First-principles data

* rutile TiO2 (P42/mnm): HSE (remark: doubtful: it includes the strain energy of another functional's geometry) energy difference ΔE relative to the anatase polymorph 29.43 meV/atom
* Mg4Zn4S5Se3 (P3m1): SCAN+rVV10 (remark: doubtful: it includes the strain energy of another functional's geometry) enthalpy of formation -1.2 eV atom⁻¹
* HgSnBiAs (I212121): r²SCAN cell volume per atom 33 Å³/atom
* ScHf3Ti2 (Amm2): OFR2 cell volume per atom 20 Å³/atom
* Na4Pt2S2TeSe (Cm): PET-OMAD-S (machine-learned potential) enthalpy of formation -0.8 eV atom⁻¹
* CaIrMnSi2 (I-4m2): optB88-vdW enthalpy of formation -0.7 eV atom⁻¹
* L12 Co3Pt: HSEsol softest optical mode frequency at q = 0 (negative if unstable) 162.0 cm^-1
* SrCaSn4Se6 (C2/m): GGA-PBEsol (remark: doubtful) average high-frequency dielectric constant 19.07, polarization-averaged long-wavelength refractive index 4.367
* AlInGa2As3Sb (Amm2), +1.5% biaxial strain in the (001) plane: r²SCAN strain energy Es 3.441 meV/atom, ⟨σ∥⟩ (tension positive) 1.402 GPa
* SnSi7 (I-42m), -1% biaxial strain in the (001) plane: HSE calculated minimum vertical band gap 1.222 eV
* Ta2V2WMo (P4mm): HSE softest optical mode frequency at q = 0 (negative if unstable) -59.30 cm^-1
* NiRu2 (P-3m1), on the lattice of NiCu2: GGA-PBEsol DOS within ~0.2 eV of EF 1.229 states/eV per atom, mean Fermi velocity ⟨vF⟩ 4.024 10⁵ m/s, direction-averaged Drude plasma frequency 8.541 eV, basal-plane Drude plasma energy ħω_p 9.137 eV, Drude ħω_p (c-axis component) 7.203 eV, (ρλ)_avg over directions 3.822 10⁻¹⁶ Ω m²
* Mg2SiO4 (P-3m1), +2.4% uniaxial strain along [11-20]: HSE calculated Eg 6.6 eV [experiment: unstrained Mg2SiO4 (Pnma): optical gap = 8.4 eV (optical absorption and reflectivity)]
* SiGeO4 (I-4): r²SCAN static εr 4
* In2S2Se (R-3m): PET-OMat-S+D3(BJ) (machine-learned potential) bulk elastic modulus 40 GPa
* TiReSn2S8 (C2/m): r²SCAN DOS within ~0.4 eV of EF 0.476 states/eV per atom